First-principles data

compound & space group & case & theory & remark & result & experiment \\
\hline
Mg2Co3Ga & R-3m & - & PBEsol & - & average DOS within approximately ±0.2 eV of the Fermi level 0.899 states/eV per atom; spin polarization around the Fermi energy -52.38 %; Hill-averaged shear modulus G_H 62.85 GPa; Young's modulus (Voigt–Reuss–Hill average) 161.4 GPa; C11 219.7 GPa; C12 96.06 GPa & - \\
InMnNb & P6_3/mmc, No. 194 & - & MACE-MPA-0 (machine-learned potential) & without LO-TO splitting & maximum zone-center phonon frequency (no LO-TO splitting) 198 cm-1 & - \\
CsN2Sb & Fd-3m, No. 227 & at p = 4 GPa & GW (G0W0 from HSE06) & - & calculated VBM–CBM gap 2.59 eV & - \\
Co2PtPd & Pmmm & - & PBEsol & - & net magnetic moment μ 1.10 μB/atom & - \\
CoFe6Ni & Cmmm, No. 65 & - & PBEsol & - & density 8.610 g/cc; average nearest-neighbour interatomic distance 2.414 angstrom; a-axis length 2.798 angstrom; unit-cell edge length b 3.942 angstrom; c 15.83 angstrom; Fe-site bond length averaged over the 14 nearest neighbours 2.582 angstrom & - \\
NSnTi2 & P6_3/mmc, No. 194 & -1% isotropic strain within the (0001) plane & PBEsol+DMFT & - & maximum long-time d-shell magnetic moment in the paramagnetic phase 0.150 μB; maximum instantaneous local moment of a d shell 1.576 μB; m*/m_band 1.226 & - \\
Ba2NbO6Ti & P4/mmm, No. 123 & - & AM05 & - & calculated VBM–CBM gap 0.00 eV & - \\
Ta10Si6C & P-31m & - & PET-OMat-S (machine-learned potential) & - & Hill-averaged shear modulus G_H 116.5 GPa; Young's modulus (Voigt–Reuss–Hill average) 294.8 GPa; C11 386.6 GPa; C12 140.2 GPa; C13 127.2 GPa; C33 330.7 GPa & - \\
CGeSi8 & R3m, No. 160 & - & PET-MAD-S 1.6 (machine-learned potential) & - & lowest zone-centre optic mode frequency (negative when imaginary) 74.56 cm-1 & - \\
HfNbSe2Te2 & C2/m & - & r2SCAN+rVV10 & - & a-axis length 14.63 angstrom; unit-cell edge length b 3.689 angstrom; c 6.455 angstrom; density 7.191 g/cc; average nearest-neighbour interatomic distance 2.695 angstrom; conventional-cell β 114.9 ° & - \\
As2BaNiV & I-4m2, No. 119 & magnetic configuration: parallel & PBEsol & - & a-axis length 3.966 angstrom; c 12.90 angstrom; density 6.495 g/cc; average nearest-neighbour interatomic distance 2.593 angstrom & - \\
Nb3O8V & Pmmm, No. 47 & - & r2SCAN & - & maximum distance from Nb to its first-shell neighbors 2.067 angstrom & - \\
Co2PdPtSi2 & P-4m2, No. 115 & - & PET-OMat-S (machine-learned potential) & - & C44 41.16 GPa; polycrystalline Poisson's ratio ν (Hill average) 0.348; longitudinal wave velocity of the polycrystalline aggregate 5.223 km/s; transverse wave speed c_T in a polycrystalline solid 2.519 km/s; Debye temperature from elastic constants 350.2 K & - \\
Cd4ZnHgSe5Te & Cm & +3% uniaxial strain along [001] & PET-OMat-S (machine-learned potential) & - & mean atomic volume 30.2 Å³ per atom & - \\
Hf2Nb2CN & P3m1 & on the lattice of Ti2Nb2CN & r2SCAN & - & average nearest-neighbour interatomic distance 2.159 angstrom; Hf-site bond length averaged over the 3 nearest neighbours 2.196 angstrom & - \\
Cl2NbSe2 & - & 2D sheet & GW (G0W0 from r2SCAN) & - & calculated VBM–CBM gap 3.04 eV & - \\
Al2NiRu2 & I4mm, No. 107 & ε_[001] = +2.4%, uniaxial & PBEsol+DMFT & - & maximum long-time d-shell magnetic moment in the paramagnetic phase 0.297 μB; maximum instantaneous local moment of a d shell 1.512 μB; m*/m_band 1.373 & - \\
CrNSc3 & Pm-3m, No. 221 & - & PBEsol & not the ground state & net magnetic moment μ 0.73 μB/atom & - \\
Cd2SSe4Zn3 & R3m, No. 160 & - & PBEsol & - & mean atomic volume 24.0 Å³ per atom & - \\
CInNbTa & P-3m1, No. 164 & - & r2SCAN & - & density 10.62 g/cc; average nearest-neighbour interatomic distance 2.395 angstrom; a-axis length 3.164 angstrom; c 14.45 angstrom; Ta-site bond length averaged over the 3 nearest neighbours 2.183 angstrom & - \\
OSr & P6_3/mmc, No. 194 & - & rigid-ion Morse (force field) & - & mean atomic volume 17.2 Å³ per atom & OSr (Fm-3m): volume 17.18 Å³/atom (diffraction) \\
Cd4Ge3La4Si & C2, No. 5 & - & PBEsol & - & lowest zone-centre optic mode frequency (negative when imaginary) 27.37 cm-1 & - \\
KLiPb2S3 & Cm, No. 8 & - & PBEsol & - & lowest zone-centre optic mode frequency (negative when imaginary) 44.25 cm-1 & - \\
Cd2SiTe4 & I-42m, No. 121 & - & mBEEF & - & m_h* (harmonic average over directions) 0.555 m_0 & - \\
Ge2O7ScY & C2, No. 5 & - & PBEsol & - & bulk elastic modulus 131 GPa & - \\
CdHg3S2TeSe & Amm2 & - & Stillinger-Weber (force field) & - & mean atomic volume 27.8 Å³ per atom & - \\
monoclinic AlNbO4 & - & uniaxial [010] strain of +1.5%, laterally clamped & PBEsol & - & strain energy E_s 2.733 meV atom⁻¹; uniaxial stress σ (positive in tension) 4.881 GPa & - \\
AuCoRh6 & P4/mmm, No. 123 & - & PBEsol & not the ground state & average DOS within approximately ±0.4 eV of the Fermi level 1.492 states/eV per atom; Hill-averaged shear modulus G_H 122.5 GPa; Young's modulus (Voigt–Reuss–Hill average) 317.9 GPa; largest normal-mode wavenumber at the simulation cell's Brillouin-zone center 237.7 cm-1; largest local spin magnetic moment μ_spin 1.792 μB; polycrystalline Poisson's ratio ν (Hill average) 0.297 & - \\
Co8Ta2TiW & P-4m2, No. 115 & - & r2SCAN & - & average DOS within approximately ±0.4 eV of the Fermi level 1.062 states/eV per atom; spin polarization around the Fermi energy -12.57 %; largest local spin magnetic moment μ_spin 1.543 μB & - \\
Bi3Cd4Cs & P4/mmm, No. 123 & ε_[110] = -1.2%, uniaxial & AM05 & - & mean atomic volume 33.3 Å³ per atom & - \\
Pb3SeTe3Zn & P3m1, No. 156 & - & MS2 & - & formation energy -0.21 eV/atom & - \\
Ag5Cu3 & I4mm, No. 107 & - & EAM (force field) & - & mean atomic volume 15.1 Å³ per atom & - \\